DyBa2SbO6 (Fm-3m)
functional: DFT-PBEsol
largest spin moment on one atom: 4.819 μB

NaTbTe2 (R-3m)
functional: DFT-HSE06
largest spin moment on one atom: 5.916 μB

Co2Ir3Al4 (Pmmm), spins up-up-down
functional: AM05
largest spin moment on one atom: 1.742 μB

Cu2MnSn (Fm-3m), spins up-up-down-down
functional: DFT-HSE06
largest spin moment on one atom: 4.168 μB
lab value: Cu2MnSn (Heusler, Fm-3m): ordered moment = 4.1 μB (for Mn)

TiTaO4 (Pnc2)
functional: DFT-r2SCAN
largest spin moment on one atom: 0.830 μB

TlAgMnSnI6 (R3)
functional: DSH
largest spin moment on one atom: 4.680 μB
median energy of the optical transitions: 6.162 eV

C10H12Br2CuN4O2 (P-1), at 2 GPa
functional: r2SCAN+D3(BJ)
largest spin moment on one atom: 0.555 μB

InMnGaCl6 (P312)
functional: TASK
largest spin moment on one atom: 4.606 μB

AlB2-type MnB2, [1-100]–[0001] shear strain: +2.25%
functional: DFT-r2SCAN
remark: doubtful: the result may have an error that comes from the set-up or the analysis
largest spin moment on one atom: 2.983 μB
lab value: unstrained MnB2 (P6/mmm): ordered moment = 2.6 μB (powder, for Mn, neutron diffraction)

neptunium fluoride NpF3 (P6_3/m)
functional: DFT-HSE06
largest spin moment on one atom: 3.956 μB

NiB2SiO6 (R-3)
functional: DFT-PBEsol
largest spin moment on one atom: 1.604 μB

sodium molybdenum oxide Na3MoO4 (I-42m)
functional: DFT-PBEsol
largest spin moment on one atom: 0.597 μB

α-MnSO4, -2.4% equibiaxial strain in (001)
functional: DFT-r2SCAN
largest spin moment on one atom: 4.199 μB
energy relative to the unstrained cell: 6.037 meV/atom
mean in-plane stress, positive in tension: -3.362 GPa
lab value: unstrained MnSO4 (orthorhombic, Cmcm): ordered moment = 4.8 μB (for Mn, 4.2 K)

lithium silver vanadium fluoride LiAgVF6 (P312)
functional: DFT-PBEsol
largest spin moment on one atom: 1.031 μB

rhombohedral BiFeO3 (R3c), +5.4% shear strain between [0001] and [11-20]
functional: PBEsol+U
largest spin moment on one atom: 4.146 μB
lab value: unstrained BiFeO3 (R3c): ordered moment = 3.75 μB (for Fe)

Cs2RbMnO4 (Imm2), spins parallel
functional: LDA+U
largest spin moment on one atom: 1.827 μB

potassium titanium telluride KTiTe2 (R3m)
functional: DFT-HSE06
largest spin moment on one atom: 1.001 μB

FeCuC5N6O (I4mm)
functional: DFT-r2SCAN
largest spin moment on one atom: 0.704 μB
median energy of the optical transitions: 7.474 eV

barium magnesium iron oxide Ba3MgFe2O9 (P-3m1)
functional: DFT-PBEsol
largest spin moment on one atom: 2.213 μB

CsK2RhO2 (I4/mmm)
functional: vdW-DF-cx
largest spin moment on one atom: 1.267 μB

magnesium molybdenum indium oxide Mg2MoInO6 (R3)
functional: DFT (LDA)
largest spin moment on one atom: 0.690 μB

C20H12N4NiS8 (P-1), at 1 GPa
functional: HISS
largest spin moment on one atom: 0.203 μB

barium manganese oxide Ba2MnO4 (I4/mmm)
functional: DFT-r2SCAN
largest spin moment on one atom: 2.764 μB

manganese copper selenide Mn3Cu3Se8 (R-3m), parallel spin configuration
functional: TASK
largest spin moment on one atom: 3.729 μB

yttrium chromium aluminum oxide YCr2AlO6 (R3), R3 ordered phase, 100% dissimilar pairs
functional: DFT-PBEsol
largest spin moment on one atom: 2.517 μB

Ti-Co compound TiCo (Pm-3m), uniaxial strain ∥ [111]: -3.6%
functional: BEEF-vdW
remark: doubtful
largest spin moment on one atom: 0.942 μB

MnBr2Cl (Ama2)
functional: HSE12
largest spin moment on one atom: 4.163 μB

BaCoSeSO8 (Cm), spins parallel
functional: DFT-HSE06
largest spin moment on one atom: 2.736 μB

C5H10N2NiO8 (P-1), at 4 GPa
functional: rVV10
remark: doubtful: the cell isn't fully relaxed
largest spin moment on one atom: 1.613 μB

Cr2Se2ClI (Pmm2), +2% equibiaxial strain in (001)
functional: HSE12s
largest spin moment on one atom: 3.218 μB

lithium lead manganese chloride Li2PbMnCl6 (P-1), 120° spiral spin structure
functional: DFT-r2SCAN
largest spin moment on one atom: 4.440 μB
energy relative to the parallel start: -1.389 meV per Mn atom

manganese mercury selenide MnHg3Se4 (P-43m), +1% equibiaxial strain in (111)
functional: DFT-HSE06
largest spin moment on one atom: 4.448 μB